{"compound": "MnNa2Cl4", "space_group": "No. 55", "system": "(010) facet, 6.0 Å film", "method": "DFT-PBE", "total magnetic moment per atom [μB per atom]": 0.71}
{"compound": "ordered Mg0.25Zn0.75O", "space_group": "No. 38", "system": "(010) facet, 11.7 Å film", "method": "PBE+D3", "remark": "doubtful: it includes the strain energy of another functional's geometry", "E_surf [J/m²]": 2.90}
{"compound": "InAgLi2", "space_group": "No. 216", "system": "neutral point defect Li_In, 32-atom cell, from the pure elements", "method": "PET-OMAD-S (machine-learned potential)", "ΔE_f [eV]": 0.78}
{"compound": "Ge2Sc2Se5", "space_group": "P-3m1", "system": "sheet, 1 layer", "method": "DFT-HSE06", "conduction band minimum below the vacuum level [eV]": 4.75}
{"compound": "TiCo2Hg", "space_group": "Fm-3m", "system": "(110) surface, 8.6 Å film", "method": "DFT-PBE", "electron work function [eV]": 4.51}
{"compound": "Re3Al", "space_group": "No. 225", "method": "MS2", "DOS near E_F (about ±0.4 eV) [states/eV per atom]": 0.681}
{"compound": "Hg2Cd2SSe3", "space_group": "No. 6", "method": "MACE-MPA-0 (machine-learned potential)", "G_H [GPa]": 12.83, "aggregate Young's modulus Y (VRH) [GPa]": 34.84, "Voigt-Reuss-Hill Poisson ratio ν_VRH": 0.358, "longitudinal sound velocity v_l (polycrystalline) [km s⁻¹]": 3.042, "polycrystalline transverse sound velocity [km s⁻¹]": 1.431, "elastic Debye temperature θ_D [K]": 154.9}
{"compound": "2H-MoSe2", "system": "neutral point defect V_Mo, under +3.6% of biaxial strain in the (0001) plane, 24-atom cell, Mo-rich", "method": "rev-vdW-DF2", "ΔE_f [eV]": 4.97}
{"compound": "VHfO4", "space_group": "No. 65", "system": "(100) facet, 6.5 Å film", "method": "DFT-PBEsol", "calculated band-gap energy [eV]": 0.32}
{"compound": "IrNi3Si4", "space_group": "No. 6", "system": "point defect As_Si (site 4 of 4), 1 in 16", "method": "PET-MAD-S 1.6 (machine-learned potential)", "substitutional energy [eV]": 0.61}
{"compound": "CoRh", "space_group": "No. 187", "system": "(11-20) facet, 7.8 Å film", "method": "PET-OMat-S (machine-learned potential)", "E_surf [J/m²]": 2.36}
{"compound": "rutile SnO2", "space_group": "P42/mnm", "system": "under +3% of biaxial strain in the (001) plane", "method": "HSE06@PBE", "calculated largest spacing between adjacent energy levels near the Fermi level [eV]": 2.729, "calculated energy gap between occupied and unoccupied states [eV]": 2.729, "lab value": "unstrained SnO2 (P42/mnm): band gap = 3.6 eV (300 K, optical)"}
{"compound": "W2NbSi6", "space_group": "No. 12", "method": "PET-OMAD-S (machine-learned potential)", "cell volume per atom [Å3/atom]": 13.7}
{"compound": "WSiC2", "space_group": "No. 186", "system": "(11-20) facet, 7.7 Å film", "method": "DFT-PBE", "DOS near E_F (about ±0.2 eV) [states/eV per atom]": 0.480}
{"compound": "MgSnO2", "space_group": "No. 39", "system": "atomically thin sheet, 3 layers", "method": "rVV10", "VBM depth below vacuum [eV]": 5.08}
{"compound": "Ge4SnSiN8", "space_group": "I-4", "method": "DFT-PBE", "remark": "doubtful", "orientationally averaged effective hole mass (harmonic average) [m0]": 1.490}
{"compound": "ordered Al0.5In1.5S3", "space_group": "No. 146", "method": "DFT-PBEsol", "ρ_calc [g/cm³]": 4.538, "mean nearest-neighbor separation [Å]": 2.464, "length of lattice vector a [Å]": 6.436, "c-axis length [Å]": 17.25, "average distance d_avg from Al to the 6 nearest atoms [Å]": 2.433, "average distance d_avg from In to the 6 nearest atoms [Å]": 2.622}
{"compound": "galena (PbS)", "space_group": "No. 225", "system": "(110) facet, 8.5 Å film", "method": "DFT-PBEsol", "conduction band minimum below the vacuum level [eV]": 3.39, "lab value": "PbS (Fm-3m): electron affinity = 4.6 eV (300 K)"}
{"compound": "Ga2AlNAs2", "space_group": "I-4m2", "system": "(100) surface, 7.5 Å film", "method": "DFT-PBE", "remark": "doubtful: it includes the strain energy of another functional's geometry", "E_surf [J/m²]": 0.54}
{"compound": "LuYO3", "space_group": "No. 155", "system": "neutral point defect V_Y, 30-atom cell, from the pure elements", "method": "DFT-PBE", "ΔE_f [eV]": 12.69}
{"compound": "Al3AsSb2", "space_group": "No. 156", "system": "point defect Si_Sb (site 1 of 4), 1 in 12", "method": "mBJ", "remark": "doubtful", "M_tot per cell [μB]": 0.004, "maximum local spin moment [μB]": 0.000}
{"compound": "tetragonal scheelite VBiO4", "space_group": "No. 88", "system": "(001) facet, 5.8 Å film", "method": "DFT-PBE", "conduction band minimum below the vacuum level [eV]": 4.64}
{"compound": "ordered W0.5Mo0.5Si2", "space_group": "No. 123", "system": "(110) facet, 9.0 Å film", "method": "PET-OMat-S (machine-learned potential)", "E_surf [J/m²]": 2.01}
{"compound": "Si9Ge3N16", "space_group": "P1", "method": "PW91", "remark": "doubtful: it includes the strain energy of another functional's geometry", "formation energy [eV per atom]": -0.91}
{"compound": "ordered Hg0.5Zn0.5Te", "space_group": "No. 156", "system": "point defect P_Te (site 6 of 6), 16.7% P", "method": "PBE+D3(BJ)", "calculated energy gap between occupied and unoccupied states [eV]": 0.000}
{"compound": "zinc-blende Si0.5Ge0.5", "space_group": "No. 216", "method": "MACE-MPA-0 (machine-learned potential)", "cell volume per atom [Å3/atom]": 21.7}
{"compound": "LiO4I", "space_group": "No. 88", "system": "atomically thin sheet, 4 layers", "method": "PBE+D3(BJ)", "remark": "doubtful", "orientationally averaged effective hole mass (harmonic average) [m0]": 3.673}
{"compound": "TiNb2HfO8", "space_group": "No. 35", "method": "DFT-PBE", "calculated band-gap energy [eV]": 0.00}
{"compound": "Ta2C", "space_group": "R-3m", "method": "PET-OMAD-S (machine-learned potential)", "formation energy [eV per atom]": -0.56, "lab value": "Ta2C (P-3m1): formation enthalpy = -51 kcal/mol (298 K)"}
{"compound": "GaAlN2", "space_group": "P3m1", "system": "(11-20) surface, 4.8 Å film", "method": "HSE06@PBE", "calculated direct band gap [eV]": 2.697}
{"compound": "β-Ge3N4", "space_group": "P63/m", "system": "neutral Ge vacancy, 28-atom cell, N-rich", "method": "MACE-MPA-0 (machine-learned potential)", "ΔE_f [eV]": 8.37}
{"compound": "GaAlNP", "space_group": "Cm", "system": "(010) surface, 8.7 Å film", "method": "PET-OMAD-S (machine-learned potential)", "E_surf [J/m²]": 0.82}